[DSH] BaMgPF (P4/nmm): theoretical electronic band gap = 3.00 eV
[HSE06+D3(BJ)] HfSn3S3Se5 (No. 156), +1.5% strain along the [11-20] axis, no transverse cell relaxation: theoretical electronic band gap = 1.10 eV
[HSE06 hybrid DFT] Sc2PBi (No. 194), (11-20) biaxial strain, ε = +1.5%: theoretical electronic band gap = 0.00 eV
[r2SCAN+SOC] Ag4SnSb (No. 123), (110) biaxial strain, ε = +1.5%: theoretical electronic band gap = 0.00 eV
[optB88-vdW] Pt2ZrTiS4Se4 (No. 12): theoretical electronic band gap = 0.15 eV
[HSE06 hybrid DFT] SnGeO4 (No. 119): theoretical electronic band gap = 3.21 eV
[DFT (PBEsol)] SnPb3C2Ge2 (No. 25), +1.6% biaxial strain in (001), no Poisson relaxation: theoretical electronic band gap = 0.00 eV
[HSE06 hybrid DFT] AuBiO2 (No. 11): theoretical electronic band gap = 2.02 eV
[MS-PBEl] CsKZrF6 (P312): theoretical electronic band gap = 7.45 eV
[HSE06 hybrid DFT] SnTe (tin monotelluride) (No. 166), with the lattice vectors of PtTe: theoretical electronic band gap = 0.00 eV [expt.: unstrained SnTe (rock salt): band gap 0.18 eV (300 K, direct)]
[evGW@r2SCAN] Ge2PN3 (No. 4): theoretical electronic band gap = 1.34 eV
[DFT-LDA] PdGe2TeS4Se (P1), on the lattice of PdPt2TeS4Se: theoretical electronic band gap = 0.00 eV
[DFT-LDA] Al4BNP4 (No. 160): theoretical electronic band gap = 0.48 eV
[HSE06 hybrid DFT] stishovite (silicon dioxide) (No. 136): theoretical electronic band gap = 7.47 eV [expt.: optical gap 8.75 eV (single crystal, 290 K, optical absorption threshold)]
[r2SCAN meta-GGA] LuIn3O4F4 (No. 1): theoretical electronic band gap = 2.20 eV
[HISS] CaPt3Si (No. 107): theoretical electronic band gap = 0.00 eV